Simulation summary

OSr in P4/nmm was studied in DFT-HSE06, where its computed E_gap equals 4.93 eV. When OSr (Fm-3m) is measured, the band gap is 5.77 eV.
Within HSE06@PBE, cubic F6K2Si is found to have a computed E_gap of 9.94 eV. Measurements on it find an optical gap of 9.6 eV (powder, 7.3 K, exciton peak in synchrotron VUV luminescence excitation spectrum).
Within SCAN, CsP2V2 in I4/mmm is found to have a computed E_gap of 0.00 eV.
Within HSE06@PBE, ordered MgSe0.25Te0.75 in P3m1 (+0.5% (0001) biaxial strain) is found to have a computed E_gap of 2.71 eV.
MgPb2S2Se in P3m1 was studied in GW (G0W0 from PBE), where its computed E_gap equals 1.56 eV.
TaSiCSn in Pmm2 was studied in DFT-PBE, where its computed E_gap equals 0.00 eV.
Within DFT-PBE, AsCCsY2 in P4mm (+0.5% (001) biaxial strain) is found to have a computed E_gap of 0.43 eV.
ordered SnSSe0.5Te0.5 in P3m1 was studied in RPBE+D3, where its computed E_gap equals 0.00 eV.